DFT results

Q: What does HSE give for KAgZnS2 in P2/c?
A: The computed VBM–CBM gap is 2.69 eV.

Task: estimate the GGA-PBEsol result for Hf4CN3 in Pmmm, #47.
Answer: computed VBM–CBM gap 0.00 eV

Q: What does GGA-PBEsol give for HfZr5Rh4Cu2 in I4mm, #107 ((110)-plane biaxial strain: +3%)?
A: The computed VBM–CBM gap is 0.00 eV.

Q: What does HSE give for Ba2CaS3 in Immm, #71?
A: The computed VBM–CBM gap is 3.09 eV.

When CaZnOS (P63mc) is measured, the optical gap is 4.5 eV (the peak of the host exciton's band, not its onset, at 10 K, by luminescence excitation spectroscopy, on a powder).
Q: What does SCAN0 give for CaZnOS in P6_3mc, #186 (+0.75% uniaxial strain parallel to [11-20])?
A: The computed VBM–CBM gap is 5.03 eV.

Q: What does HISS give for Fr2CuAgS3O in Cm?
A: The computed VBM–CBM gap is 2.29 eV.

Q: What does vdW-DF-cx give for Mg2HfO4 in Fd-3m, #227 (P = 4 GPa)?
A: The computed VBM–CBM gap is 4.62 eV.

Q: What does DFT-LDA give for GaVO4 in I-4, #82?
A: The computed VBM–CBM gap is 3.59 eV.

Task: estimate the HSE result for Rb2GeF2Cl4 in C2/m, #12.
Answer: computed VBM–CBM gap 4.75 eV

Task: estimate the GGA-PBEsol result for Sc2AgGa3 in Pmm2, #25 (P = 12 GPa).
Answer: computed VBM–CBM gap 0.00 eV

Q: What does GGA-PBEsol give for ScZrRuFe in F-43m, #216 ((001)-plane biaxial strain: -1.5%)?
A: The computed VBM–CBM gap is 0.00 eV.

Task: estimate the HSE result for ScY2Ga2N5 in R3m, #160 (fixed ScIn2Ga2N5 cell).
Answer: computed VBM–CBM gap 2.79 eV